DFT (LDA) gives a neutral vacancy on the aluminum sublattice (V_{Al}) (next to 6 Al, 4 Ir and 4 Ni) in intermetallic Ir2RhNiAl4 in P4mm (pure-element reservoirs, 32-atom supercell) (remark: doubtful: it includes the strain energy of another functional's geometry) a formation energy of 2.61 eV.
DFT (LDA) gives a neutral vacancy on the barium sublattice (V_{Ba}) (site 1 of 2) in Ba2NH in R3m (pure-element reservoirs, 28-atom supercell) (remark: doubtful: it includes the strain energy of another functional's geometry) a formation energy of 4.71 eV.
PET-MAD-S 1.6 (machine-learned potential) predicts that Cu3Au-type Pt3Sn has a formation enthalpy of -0.39 eV/atom. When Pt3Sn (Pm-3m) is measured, the formation enthalpy is -200 kJ/mol (give or take 0.022, at 298 K, by direct calorimetry).
AM05 gives platinum at the ruthenium position (Pt_{Ru}) (next to 5 Ni, 3 Ru and 6 Si) in ruthenium nickel silicide (RuNiSi) in P3m1 (8.33% Pt substitution) an electronic density of states near the Fermi level (within about 0.4 eV) of 0.607 states/eV per atom.
DFT (PBEsol) predicts that the (101) surface of La4AgAl in P4/mmm (10.9 Å film) has a vacuum work function of 2.64 eV.
MS-B86bl predicts that the (10-10) facet of intermetallic Y2ZrRh3 in P-3m1 (t_film = 16.3 Å) has a vacuum work function of 2.75 eV.
DFT (PBEsol) gives nitrogen at the oxygen position (N_{O}) (site 11 of 14) in La2Si2O7 in P1 (1 out of 28) a substitution energy E_sub of 5.57 eV.
DFT (PBEsol) predicts that a sheet of ZrSnS2Se2 (under -0.5% of biaxial strain in its plane) (remark: doubtful) has a vacuum work function of 6.05 eV.
SCAN predicts that tin telluride (Sn2Te5) in C2/m (remark: doubtful: it includes the strain energy of another functional's geometry) has a formation enthalpy of -0.07 eV/atom.
HISS gives the (11-20) facet of ordered Mg0.25Zn0.75Se0.75Te0.25 in P3m1 (t_film = 10.3 Å) (remark: doubtful: it includes the strain energy of another functional's geometry) an E_surf of 0.33 J m⁻².
PBEsol+DMFT predicts that the (001) facet of copper manganese selenide (Cu4MnSe4) in I-42m (t_film = 22.2 Å) has a theoretical bandgap of 0.00 eV.
r²SCAN+rVV10 predicts that scandium at the zirconium position (Sc_{Zr}) in zirconium tungsten titanium telluride (Zr2WTiTe8) in P-1 (1 out of 6) has an a of 6.616 Å, a cell length b of 7.624 Å, a unit cell dimension c of 7.736 Å, an avg. dopant–NN distance (6 neighbors) of 2.863 Å and a ΔV_atom/V_atom of 0.261 %.
vdW-DF3-opt2 predicts that hafnium nickel germanide (HfNiGe) in F-43m has a theoretical lowest direct bandgap of 1.233 eV.
hybrid DFT (HSE06) gives rubidium chromium selenide (RbCrSe2) in R3m a Voigt–Reuss–Hill shear modulus of 29.08 GPa, a VRH-averaged elastic modulus E of 72.24 GPa, an elastic tensor component C11 of 88.75 GPa, an elastic tensor component C12 of 27.38 GPa, an elastic tensor component C13 of 23.79 GPa and an elastic tensor component C33 of 92.85 GPa.
DFT (r2SCAN) predicts that Cr6GaGe in Pm-3 has an electronic density of states near the Fermi level (within about 0.4 eV) of 0.696 states/eV per atom.
HISS predicts that the (110) surface of MgWRh2 in P4/mmm (6.1 Å film) has a vacuum work function of 4.46 eV.